First-principles data

AuGa₂, slab cut parallel to the (111) plane, t ≈ 14 Å, outermost Ga atoms replaced with In; DFT (PBE); work function φ: 3.86 eV
hexagonal TiMoN₂ (space group P6̄m2), Mo-site Sb, 11.1% Sb-doped; DFT-LDA; average DOS within approximately ±0.4 eV of the Fermi level: 0.354 states/eV per atom
Mo (001), film thickness 12.6 Å; DFT (PBE); average DOS within approximately ±0.2 eV of the Fermi level: 0.858 states/eV per atom
rhombohedral Cu₃AgO₂ (space group R3̄m); DFT (PBE) (remark: doubtful); a-axis lattice constant: 5.769 Å; lattice constant c: 9.207 Å; average distance between Ag and its 2 nearest neighbours: 2.266 Å
trigonal PtS₂ (space group P3̄m1), two-dimensional structure, 3-layer-thick film; hybrid DFT (HSE06); IP: 5.82 eV
Au3Bi (space group Pmmn), (100) surface, 7.0 Å film; DFT (PBEsol); average DOS within approximately ±0.2 eV of the Fermi level: 0.444 states/eV per atom
monoclinic InAlO₃ (010) (space group Cc), film thickness 6.1 Å; DFT (PBEsol); γ_surf: 1.28 J/m^2
NaCdP (space group P63mc), neutral Cd vacancy, 24-atom cell; PBEsol+D3(BJ); theoretical E_gap (HOMO-LUMO): 0.000 eV
rhombohedral GeSb₂Se₄ (space group R3m), two-dimensional structure, number of layers: 1; rev-vdW-DF2 (remark: doubtful); IP: 5.81 eV
rhombohedral Pb₃Sn₂S₄Se (space group R3m); PET-MAD-S 1.6 (machine-learned potential); wavenumber of the lowest-lying optical phonon at the Brillouin zone centre (negative if imaginary): 12.69 cm-1
tetragonal SrPd₂As₂ (100) (space group I4/mmm), film thickness 6.5 Å; DFT (r2SCAN); γ_surf: 0.88 J/m^2
orthorhombic GeSc₂Se₂Te₂ (100) (space group Imm2), film thickness 11.2 Å; DFT (PBEsol); CBM depth below vacuum: 4.23 eV
tetragonal GeAlAsSe (space group P4/mmm), neutral vacancy on the Ge sublattice, relative to the pure elements, supercell of 32 atoms; DFT-LDA (remark: doubtful: it includes the strain energy of another functional's geometry); defect formation enthalpy ΔHf: 0.48 eV
B2 FeRh (space group Pm-3m), (110) surface, 8.5 Å film; optB88-vdW; net magnetic moment μ: 2.09 μ_B/atom
orthorhombic ordered MoSe₁.₅Te₀.₅ (space group Pmc2₁), two-dimensional structure, number of layers: 1; PBE+D3(BJ); mean nearest-neighbour (NN) spacing: 2.561 Å; thickness t measured between outermost atomic centres: 3.565 Å; a-axis lattice constant: 3.337 Å; lattice constant b: 5.767 Å
monoclinic Sn₂SiGeS₈ (space group C2); HSE06@PBE; theoretical electronic band gap: 2.66 eV
rhombohedral InAl₂GaO₆ (space group R3), neutral vacancy on the In sublattice, relative to the pure elements, supercell of 40 atoms; DFT (PBE); defect formation enthalpy ΔHf: 7.41 eV
Ti2GeSi3 (space group C2); vdW-DF-C09; average DOS within approximately ±0.2 eV of the Fermi level: 0.372 states/eV per atom
TaNbW2Si8 (space group P-1); DFT-LDA; theoretical electronic band gap: 0.00 eV
hexagonal RhCo (112̄0) (space group P6̄m2), film thickness 9.2 Å; DFT (PBEsol); work function φ: 4.59 eV
rock-salt NaBr (space group Fm-3m), (001) surface, 6.0 Å film; HSE06@PBE; CBM depth below vacuum: 1.99 eV [observed: NaBr (Fm-3m): electron affinity 0.4 eV (experimental parameter quoted from the review by Poole et al.)]
monoclinic ordered Sn₀.₇₅Ge₀.₂₅Se₂ (space group C2/m), neutral vacancy on the Se sublattice (site 1 of 4), supercell size: 24 atoms; PBE+D3(BJ); average DOS within approximately ±0.4 eV of the Fermi level: 0.218 states/eV per atom
TiHfCN (space group P4/mmm), (110) surface, 4.5 Å film; DFT (PBE); average DOS within approximately ±0.2 eV of the Fermi level: 0.333 states/eV per atom
NbW2MoSe8 (space group Pmm2); DFT (PBE) (remark: doubtful); average DOS within approximately ±0.4 eV of the Fermi level: 0.281 states/eV per atom
B2NP (space group P3m1), (11-20) surface, 8.6 Å film; PET-OMAD-S (machine-learned potential); γ_surf: 0.18 J/m^2
trigonal In₂GaPAs₂ (space group P3m1), In-site Mg (next to 3 As and 1 P), 1-in-8 replacement; DFT (r2SCAN) (remark: doubtful: it includes the strain energy of another functional's geometry); energy of substitution: 0.02 eV
CdTe (110), film thickness 9.4 Å; DFT-LDA; IP: 5.39 eV [observed: ionisation energy 5.78 eV ((110) face)]
rhombohedral ZnSiN₂ (112̄0) (space group R3m), film thickness 7.6 Å; DFT (PBE); IP: 5.52 eV
W6C5 (space group C2/m), (110) surface, 8.7 Å film; DFT (PBE); average DOS within approximately ±0.2 eV of the Fermi level: 0.376 states/eV per atom
Co₂Pd, slab cut parallel to the (110) plane, thickness ≈ 7 Å, indexed as {100} in the underlying cubic cell; DFT (PBEsol); theoretical electronic band gap: 0.00 eV
Hf4CN (space group Cmmm), (010) surface, 15.2 Å film; DFT-LDA; work function φ: 3.00 eV
rhombohedral Zr₂BC (space group R3̄m); WC; average DOS within approximately ±0.2 eV of the Fermi level: 0.430 states/eV per atom; mean Fermi velocity ⟨vF⟩: 5.500 10⁵ m/s